In the lab, CeB6 (Pm-3m) shows an ordered moment of 0.7 μB (CaB6 type, for Ce, 1.3 K). When CeB6 (space group No. 221) is calculated with vdW-DF3-opt2, the spin moment of cerium is 0.68 μB.
Experimentally, Er (P63/mmc) has a volume of 30.64 Å³/atom (diffraction). When hcp Er is calculated with revPBE, the average volume per atom is 31.9 Å³/atom.
When KBH4 (P42/nmc) is measured, a = 4.684, c = 6.571 Å (diffraction). When KBH4 (space group P42/nmc) is calculated with SCAN, the a is 4.650 angstrom and the unit cell dimension c is 6.518 angstrom.
When euclase (BeAlSiO4(OH)) is calculated with r2SCANh, the modulus of elasticity in shear (isotropic) is 103 GPa, the effective isotropic Young modulus Y is 254 GPa, the polycrystalline Poisson's ratio ν is 0.237, the elastic tensor component C11 is 302 GPa, the elastic tensor component C12 is 88.0 GPa and the elastic tensor component C13 is 106 GPa.
When CaTa4O11 (P6322) is measured, the band gap is 4.5 eV (optical transmission). When calciotantite (CaTa4O11) (with r2SCAN cell and atomic positions) is calculated with QSGW with the vertex, the theoretical Eg (direct) is 6.53 eV.
Measurements on WB (I41/amd) find a volume of 10.27 Å³/atom (diffraction). When α-WB is calculated with revTPSS, the average volume per atom is 10.2 Å³/atom.
When La3Te4 (space group No. 220) is calculated with r2SCAN, corrected for spin-orbit coupling, the enthalpy of formation is -1.85 eV atom⁻¹.
Measurements on ThOS (P4/nmm) find a band gap of 2.22 eV (single crystal, single-crystal optical absorption). When ThOS (space group No. 129) is calculated with r2SCAN0, the theoretical VBM–CBM gap is 3.01 eV.
Experiment gives SrTiO3 (Pm-3m) a smallest direct gap of 3.77 eV (cubic perovskite, single crystal, 300 K, spectroscopic ellipsometry). When cubic SrTiO3 (space group Pm-3m) is calculated with r2SCANh, the theoretical Eg (direct) is 3.47 eV.
When sursassite (Mn2Al3Si3O11(OH)3) is calculated with BEEF-vdW, the modulus of elasticity in shear (isotropic) is 72.8 GPa, the effective isotropic Young modulus Y is 183 GPa, the polycrystalline Poisson's ratio ν is 0.255, the elastic tensor component C11 is 201 GPa, the elastic tensor component C12 is 79.9 GPa and the elastic tensor component C13 is 75.8 GPa.
In the lab, Mg2Ge (Fm-3m) shows a formation enthalpy of -115 kJ/mol (298 K, derived from thermodynamic data). When antifluorite Mg2Ge is calculated with vdW-DF3-opt2, the enthalpy of formation is -0.30 eV atom⁻¹.
In experiments on PbO2 (P42/mnm), a = 4.946, c = 3.379 Å (rutile). When beta-PbO2 is calculated with optB86b-vdW, the a is 5.026 angstrom and the unit cell dimension c is 3.445 angstrom.
When CsGdZnTe3 (space group Cmcm) is calculated with PBE0, the spin moment of gadolinium is 7.04 μB.
Experiment gives Mo3Al (Pm-3n) a = 4.95 Å (A15). When A15 Mo3Al (space group Pm-3n) is calculated with r2SCAN+rVV10, the a is 4.935 angstrom.
When Tl4Nb2S11 (space group No. 2) is calculated with r2SCAN+D4, the enthalpy of formation is -0.68 eV atom⁻¹.
As measured, TbB4 (P4/mbm) has a volume of 10.25 Å³/atom (diffraction). When TbB4 (space group No. 127) is calculated with revTPSS, the average volume per atom is 10.0 Å³/atom.